compound, symmetry, case, theory, remark, result, measured
trigonal Sr3Hf2PbO9, P-3m1, -, revPBE, doubtful, orientationally averaged effective hole mass (harmonic average) 1.303 m0, -
monoclinic GeSc2Se2Te2, C2, C2-ordered, PET-OMAD-S (machine-learned potential), -, formation energy from the elements -0.99 eV atom⁻¹, -
MgCdPI, P3m1, -, PBE+D3(BJ), -, atomic volume 30.5 A^3/atom, -
rhombohedral Hf3TaN4, R-3m, -, PET-OMat-S (machine-learned potential), -, atomic volume 11.4 A^3/atom, -
orthorhombic magnesium silicon arsenide, Pna2_1, -, PBE, -, aggregate shear-wave velocity VS 2.824 km s⁻¹; elastic Debye temperature θD 324.5 K, -
WSi2, P6/mmm, -, PBE, -, atomic volume 13.9 A^3/atom, WSi2 (I4/mmm): volume = 13.48 Å³/atom (diffraction)
tetragonal LiMg6GaO8, P4/mmm, -1% [110] uniaxial strain, vdW-DF-cx, -, orientationally averaged effective hole mass (harmonic average) 1.387 m0, -
hexagonal LiNi2Si, P6_3/mmc, -, revTPSS, doubtful, density of states N(E) averaged over approximately EF ± 0.2 eV 0.555 states/eV per atom, -